{"formula": "orthorhombic TiW(010)", "sg": "Cmmm", "case": "13.7 Å film", "xc": "PBEsol", "electron work function [eV]": 4.66}
{"formula": "orthorhombic TiGeSi(100)", "sg": "Fdd2", "case": "6.2 Å film", "xc": "PBE", "electronic density of states near the Fermi level (within about 0.2 eV) [states/eV per atom]": 0.764}
{"formula": "β-LiAl", "sg": "Fd-3m", "case": "(110) surface, 11.2 Å film", "xc": "PBE", "theoretical band gap [eV]": 0.00, "measured": "bulk LiAl (NaTl type, Fd-3m): band gap 0 eV (metallic, no gap)"}
{"formula": "α-MoSi2", "sg": "I4/mmm", "xc": "LDA", "theoretical band gap [eV]": 0.00}
{"formula": "trigonal AlB3N4(11-20)", "sg": "P3m1", "case": "4.1 Å film", "xc": "PBE", "VBM depth below vacuum [eV]": 5.25}
{"formula": "monoclinic Rb3NaLi4O4", "sg": "Pm", "xc": "SevenNet-0 (machine-learned potential)", "atomic volume [Å³/atom]": 17.2}
{"formula": "orthorhombic Bi2SO5", "sg": "Aem2", "case": "bismuth-site tin (Sn_Bi) (8-fold site), 1 in 8", "xc": "PBE+D3(BJ)", "substitution energy [eV]": 0.69}
{"formula": "cubic NiCu(110)", "sg": "Pm-3m", "case": "11.8 Å film", "xc": "PET-OMat-S (machine-learned potential)", "surface energy γ [J/m2]": 1.83}
{"formula": "Mg2Cd2STe3", "sg": "Pmm2", "case": "Ga substituting for Cd (next to 4 Te), 1 in 8", "xc": "PBEsol", "remark": "doubtful", "substitution energy [eV]": 0.85}
{"formula": "cubic Sn3SiC4", "sg": "P-43m", "xc": "PBE", "mh* (harmonic average over directions) [m0]": 0.513, "G_VRH [GPa]": 99.58, "VRH Young's modulus [GPa]": 242.4, "elastic stiffness coefficient c11 [GPa]": 232.5, "elastic stiffness coefficient c12 [GPa]": 97.98, "elastic stiffness coefficient c44 [GPa]": 129.6}
{"formula": "tetragonal Al5P4As(100)", "sg": "I-4", "case": "8.7 Å film", "xc": "PBE+D3(BJ)", "VBM depth below vacuum [eV]": 5.24}
{"formula": "rhombohedral Ga5As2Sb3", "sg": "R3m", "xc": "PBEsol", "length of lattice vector a [Å]": 4.211, "c [Å]": 51.46, "crystal density [g/cm^3]": 5.446, "mean distance to the closest neighbouring atom [Å]": 2.545, "smallest interatomic separation [Å]": 2.460}
{"formula": "In2TaSbO8", "sg": "Cm", "xc": "PBEsol", "formation energy from the elements [eV/atom]": -1.88}
{"formula": "hexagonal MgAuGa", "sg": "P-62m", "case": "gold-site indium (In_Au) (next to 6 Ga and 3 Mg), 16.7% In", "xc": "PBEsol", "electronic density of states near the Fermi level (within about 0.4 eV) [states/eV per atom]": 0.340}
{"formula": "Pd2Au3Ag", "sg": "C2/m", "xc": "SevenNet-0 (machine-learned potential)", "min. optical phonon freq. at Γ (imag. as negative) [cm^-1]": 61.19}
{"formula": "rhombohedral MgCdTe2(11-20)", "sg": "R3m", "case": "9.3 Å film", "xc": "PBE", "mean distance to the closest neighbouring atom [Å]": 2.784, "separation of the film's two opposite outermost atomic planes [Å]": 7.488, "smallest interatomic separation [Å]": 2.761}
{"formula": "In4AlAs5", "sg": "R3m", "case": "(11-20) surface, 8.5 Å film", "xc": "PBEsol", "EA [eV]": 4.02}
{"formula": "trigonal GaAlN2", "sg": "P3m1", "case": "nitrogen-site carbon (C_N) (site 5 of 6), 16.7% C", "xc": "PBE0", "remark": "doubtful", "theoretical widest band gap in the vicinity of the Fermi level [eV]": 1.727, "net spin magnetization integrated over the cell [μB]": 0.120, "largest on-site spin moment [μB]": 0.064}
{"formula": "orthorhombic CrFeTe2(010)", "sg": "Imm2", "case": "17.1 Å film", "xc": "PET-OMat-S (machine-learned potential)", "surface energy γ [J/m2]": 0.67}
{"formula": "orthorhombic Ga3P2As(010)", "sg": "Imm2", "case": "17.5 Å film", "xc": "PBEsol", "mean distance to the closest neighbouring atom [Å]": 2.359, "separation of the film's two opposite outermost atomic planes [Å]": 16.01, "smallest interatomic separation [Å]": 2.328}
{"formula": "tetragonal Ba2SeS", "sg": "P4/mmm", "xc": "PBE", "G_VRH [GPa]": 22.76, "VRH Young's modulus [GPa]": 57.12, "alloy formation enthalpy from the Fm-3m parent compounds BaS and BaSe [meV per atom]": 12.47, "VRH Poisson's ratio": 0.255, "longitudinal sound velocity vl (polycrystalline) [km/s]": 3.892, "isotropic aggregate VS [km/s]": 2.233}
{"formula": "orthorhombic Al3P2As(100)", "sg": "Imm2", "case": "5.9 Å film", "xc": "HSE06", "EA [eV]": 5.01}
{"formula": "TaSi2", "sg": "P3112", "case": "Sb substituting for Si, 1 in 18", "xc": "PBE", "electronic density of states near the Fermi level (within about 0.4 eV) [states/eV per atom]": 0.304}
{"formula": "rock-salt PbSe", "sg": "Fm-3m", "xc": "LDA", "remark": "doubtful: the gap is so narrow that the bands may be crossed or inverted", "theoretical band gap [eV]": 0.04, "measured": "band gap 0.26 eV (NaCl type, at L)"}
{"formula": "NiAgCu2", "sg": "I-4m2", "case": "(100) surface, 3.7 Å film", "xc": "r2SCAN", "electronic density of states near the Fermi level (within about 0.2 eV) [states/eV per atom]": 0.580}
{"formula": "CsI3", "sg": "Pnma", "xc": "HSE06", "theoretical direct band gap [eV]": 2.852, "measured": "band gap 1.79 eV (single crystal)"}
{"formula": "monoclinic Bi2Sb2S3Se3", "sg": "Cm", "case": "neutral missing selenium atom (v_Se) (site 2 of 3), 30-atom cell, from the pure elements", "xc": "SevenNet-0+D3(BJ) (machine-learned potential)", "E_form [eV]": 1.34}
{"formula": "O3-NaCoO2", "sg": "R-3m", "case": "(11-20) surface, 8.7 Å film", "xc": "r2SCAN", "EA [eV]": 3.13}
{"formula": "BeNi", "sg": "Pm-3m", "case": "(110) surface, 5.5 Å film", "xc": "PBEsol", "surface energy γ [J/m2]": 2.60}
{"formula": "Au", "case": "(111) film, about 12 Å thick, with Pt for the outermost Au", "xc": "PBEsol", "electronic density of states near the Fermi level (within about 0.2 eV) [states/eV per atom]": 0.502}
{"formula": "cubic NaLiSe(110)", "sg": "F-43m", "case": "9.2 Å film", "xc": "PBEsol", "remark": "doubtful: it includes the strain energy of another functional's geometry", "surface energy γ [J/m2]": 0.32}
{"formula": "monoclinic Au3Cd2(001)", "sg": "C2/m", "case": "4.7 Å film", "xc": "PBEsol", "mean distance to the closest neighbouring atom [Å]": 2.738, "separation of the film's two opposite outermost atomic planes [Å]": 2.929, "smallest interatomic separation [Å]": 2.726}